Calculated properties

## Sr$_{3}$CaSb$_{2}$S in Immm
r²SCAN+rVV10 results
volume: 35 Å³ per atom

## BaCa2Bi2O7 in I4/mmm
r2SCAN results
volume: 16 Å³ per atom

## Rb3Nb(O2)4 in I-42m
r2SCAN results
volume: 17 Å³ per atom

## low carnegieite (NaAlSiO$_{4}$)
r2SCAN results
volume: 13 Å³ per atom
experimental value: volume = 13.26 Å³/atom (diffraction)

## LiSrPuSe3 in P21/m
r²SCAN+rVV10 results
volume: 27 Å³ per atom

## Na$_{2}$TlYI$_{6}$ in R3
r²SCAN+rVV10 results
volume: 40 Å³ per atom

## NbCuZnAl in Pmmm
r2SCAN results
volume: 15 Å³ per atom

## CaLa$_{6}$Se$_{8}$ in Fm-3m
r²SCAN+rVV10 results
volume: 30 Å³ per atom

## HfNiSi in P63mc
r2SCAN results
volume: 15 Å³ per atom

## Y$_{2}$RhAgC in P4/mmm
r2SCAN results
volume: 19 Å³ per atom

## SrZn2 in P6/mmm
r2SCAN results
volume: 25 Å³ per atom
experimental value: SrZn2 (Imma): volume = 24.28 Å³/atom (diffraction)

## YIr$_{4}$Ga$_{6}$ in P-6m2
r2SCAN results
volume: 16 Å³ per atom

## Y3In3UTe8 in R-3m
r²SCAN+rVV10 results
volume: 35 Å³ per atom

## Sr$_{2}$LaAg$_{2}$ in P4/mbm
r2SCAN results
volume: 33 Å³ per atom

## Rb$_{4}$Ac$_{3}$InO$_{8}$ in R-3m
r2SCAN results
volume: 20 Å³ per atom

## P2-NaCoO$_{2}$ in P6$_{3}$/mmc
r²SCAN+U results
volume: 9 Å³ per atom